Formula; Space group; Functional; Remark; Result; experimental value
GeMoO6Pb; P312; rVV10; doubtful; electron effective mass 0.65 electron masses; -
shandite Ni3Pb2S2; -; PBEsol; -; volume 17.1 Å³ per atom; volume 17.51 Å³/atom (diffraction)
OV; I-4m2; LDA; -; theoretical band gap 0.00 eV; -
Mn2Au; I4/mmm; PBEsol; not the ground state; magnetic moment 2.25 μB per atom; -